{"compound": "K₂O₆BrCl", "space_group": "#8", "method": "PBEsol", "volume [Å³/atom]": 16.4}
{"compound": "Cu3TaTe4", "space_group": "P-43m", "method": "r2SCAN", "volume [Å³/atom]": 26.5}
{"compound": "Mo₃Nb₃Ti₂", "space_group": "#25", "system": "-1.2% biaxial strain in the (010) plane", "method": "PET-MAD-S 1.6 (machine-learned potential)", "volume [Å³/atom]": 16.7}
{"compound": "SbVAs₂F₂", "space_group": "#187", "system": "-4.5% biaxial strain in the (0001) plane", "method": "PBE+D3(BJ)", "volume [Å³/atom]": 15.3}
{"compound": "Ta₂Ba₂O₇", "space_group": "#74", "system": "+1.5% biaxial strain in the (010) plane", "method": "PBE", "volume [Å³/atom]": 15.4}
{"compound": "CaP6", "space_group": "Pm-3m", "method": "r2SCAN", "volume [Å³/atom]": 27.7}
{"compound": "Ni₂PdPtFe₄", "space_group": "#25", "system": "-3% biaxial strain in the (100) plane", "method": "PBEsol", "volume [Å³/atom]": 11.8}
{"compound": "Ca3BiTaO7", "space_group": "I4mm", "system": "at 0.5 GPa", "method": "PET-MAD-S 1.6+D3(BJ) (machine-learned potential)", "volume [Å³/atom]": 15.7}
{"compound": "rhombohedral GeTe", "method": "r2SCAN", "volume [Å³/atom]": 27.7, "experimental value": "GeTe (Fm-3m): volume = 27.27 Å³/atom (diffraction)"}
{"compound": "Hf₅C₂N₃", "space_group": "#166", "system": "-3% biaxial strain in the (0001) plane", "method": "PBE", "volume [Å³/atom]": 11.5}
{"compound": "Zr₆HfCN₆", "space_group": "#8", "system": "+1.5% biaxial strain in the (100) plane", "method": "LDA", "volume [Å³/atom]": 11.9}
{"compound": "GaInO₃", "space_group": "#194", "method": "MACE-MPA-0 (machine-learned potential)", "volume [Å³/atom]": 12.0, "experimental value": "volume = 11.42 Å³/atom (diffraction)"}
{"compound": "CdMgSSe", "space_group": "#156", "method": "PBE", "volume [Å³/atom]": 26.4}
{"compound": "Cu₂AgNi", "space_group": "#99", "method": "PBE", "volume [Å³/atom]": 13.1}
{"compound": "Ca3HfZr2O9", "space_group": "Cmmm", "method": "PBEsol", "volume [Å³/atom]": 13.7}
{"compound": "Ge5Si9", "space_group": "R3m", "system": "-4.5% biaxial strain in the (0001) plane", "method": "Tersoff (force field)", "volume [Å³/atom]": 19.6}
{"compound": "fluorite-type Al₂Au", "method": "MS2", "volume [Å³/atom]": 18.1, "experimental value": "volume = 18.00 Å³/atom (diffraction)"}
{"compound": "InSc₂N₃", "space_group": "#164", "system": "-1% uniaxial strain along [0001]", "method": "r2SCAN", "volume [Å³/atom]": 11.7}
{"compound": "Al₂Cu₅Pt", "space_group": "#166", "method": "EAM (force field)", "volume [Å³/atom]": 12.9}
{"compound": "NiZr₂", "space_group": "#140", "system": "at 4 GPa", "method": "PBEsol", "volume [Å³/atom]": 17.2, "experimental value": "NiZr2 (I4/mcm) at ambient pressure: volume = 18.47 Å³/atom (diffraction)"}
{"compound": "AgBiO3", "space_group": "R-3", "method": "PBE+D3", "volume [Å³/atom]": 15.1, "experimental value": "volume = 14.81 Å³/atom (diffraction)"}
{"compound": "AlLaO₃", "space_group": "#74", "system": "at 3 GPa", "method": "PET-OMAD-S+D3(BJ) (machine-learned potential)", "volume [Å³/atom]": 10.6, "experimental value": "AlLaO3 (Pm-3m) at ambient pressure: volume = 11.08 Å³/atom (diffraction)"}
{"compound": "TaAgCs₂S₄", "space_group": "#70", "system": "+3% uniaxial strain along [100]", "method": "AM05", "volume [Å³/atom]": 33.4, "experimental value": "unstrained TaAgCs2S4 (Fddd): volume = 32.40 Å³/atom (diffraction)"}
{"compound": "Al₄GaP₅", "space_group": "#8", "system": "-2% biaxial strain in the (001) plane", "method": "PET-OMAD-S+D3(BJ) (machine-learned potential)", "volume [Å³/atom]": 19.4}
{"compound": "L10 NiZn", "space_group": "P4/mmm", "method": "PBE", "volume [Å³/atom]": 12.1, "experimental value": "volume = 12.19 Å³/atom (diffraction)"}
{"compound": "Nb₇TaC₄N₄", "space_group": "#5", "system": "+2.4% biaxial strain in the (001) plane", "method": "r2SCAN", "volume [Å³/atom]": 11.5}
{"compound": "NiCoFe", "space_group": "#107", "method": "PBEsol", "volume [Å³/atom]": 10.7}
{"compound": "Zn₂SeTe", "space_group": "#156", "method": "PET-OMat-S (machine-learned potential)", "volume [Å³/atom]": 26.6}
{"compound": "TiHf₂O₆", "space_group": "#164", "system": "at 20 GPa", "method": "AM05", "volume [Å³/atom]": 9.4}
{"compound": "forsterite (Mg2SiO4)", "space_group": "Pnma", "system": "at 7.5 GPa", "method": "PET-OMat-S+D3(BJ) (machine-learned potential)", "volume [Å³/atom]": 9.9, "experimental value": "Mg2SiO4 (Pnma) at ambient pressure: volume = 10.37 Å³/atom (diffraction)"}
{"compound": "Pb2SnS2Se", "space_group": "I4mm", "system": "+0.5% uniaxial strain along [100]", "method": "PBEsol", "volume [Å³/atom]": 26.0}
{"compound": "NiPd", "space_group": "P-6m2", "method": "PBEsol", "volume [Å³/atom]": 12.8}